Simulation summary

formula; space group; system; method; cell volume per atom [Å³/atom]; measured
TbFeSi; P4/nmm, No. 129; -; r2SCAN; 18.2; -
Ga3AlP4; I-42m; -; r2SCAN; 20.3; -
Li2Si7As6; C2/m, No. 12; -; r2SCAN+rVV10; 21.6; -
SrYSb; P4/nmm, No. 129; -; r2SCAN+rVV10; 32.8; -
Cu2HgAl2Te5; C2221, No. 20; -; r2SCAN+rVV10; 28.5; -
FeNi2; P2/m, No. 10; -; r2SCAN; 10.9; -
Sr4GeTe2; Pnma, No. 62; ISPIN = 1; r2SCAN+rVV10; 36.5; -
La4Ni4Ga4H; I-42m, No. 121; ISPIN = 1; r2SCAN; 19.9; -
Pd13Tl3; Pmm2, No. 25; -; r2SCAN; 16.2; -
palmierite-type Ba3Nb2O8; -; -; r2SCAN+rVV10; 17.1; volume = 17.29 Å³/atom (diffraction)
Pt3AgSn6; P-3m1, No. 164; -; r2SCAN; 22.6; -
WOs; Pmma, No. 51; -; r2SCAN; 15.0; -
In2Al5N4; P3m1, No. 156; -; r2SCAN; 14.0; -
CsSc3Sb2Te2; R-3m, No. 166; -; r2SCAN+rVV10; 30.0; -
Ta3Au4N2; P63/mmc, No. 194; -; r2SCAN; 14.6; -
GaAl3O6; R-3; -; r2SCAN; 8.8; -